| crystal | space group | case | functional | remark | result | experiment |
|---|---|---|---|---|---|---|
| AgEu | Pnma | - | HSE12s | - | volume 32.2 Å³/atom | volume 29.95 Å³/atom (diffraction) |
| CuFeHf4P2 | Pm | - | DFT (PBEsol) | - | volume 15.9 Å³/atom | - |
| MoNi5 | P-62m | at 20 GPa | EAM (force field) | - | volume 10.5 Å³/atom | - |
| PbNiLu | P63mc | under an applied pressure of 4 GPa | DFT (r2SCAN) | - | volumetric change -4.178 % | - |
| CuSbF6 | Fm-3m | - | SevenNet-l3i5 (machine-learned potential) | - | enthalpy of formation -2.06 eV/atom | - |
| Al3Cu10Ni | P3m1 | under an applied pressure of 12 GPa | DFT (PBEsol) | - | volume 11.2 Å³/atom | - |
| Rb2GeSe2O8 | R-3m | - | hybrid DFT (HSE06) | - | compression modulus 42 GPa | - |
| Al5N2P2Bi | I-4m2 | - | DFT (r2SCAN) | - | enthalpy of formation -0.58 eV/atom | - |
| RbAuF6 | R-3 | - | MGGAC | - | harmonic average of the effective mass of holes over crystal directions 4.715 m_e | - |
| InPd6 | R-3 | - | hybrid DFT (HSE06) | - | volume 15.7 Å³/atom | - |
| CO2 | P42/mnm | at 6 GPa | rVV10 | without LO-TO splitting | maximum zone-center phonon frequency (no LO-TO splitting) 2321 1/cm | CO2 (alpha-CO2 (cubic), Pa-3): highest zone-centre phonon 2344 cm⁻¹ (film, 65 K, infrared transmission spectroscopy) |
| Sb4Ta2O11 | P-1 | +3% equibiaxial strain in (001), other strain components zero | DFT (PBEsol) | - | calculated band gap E_g 2.64 eV | - |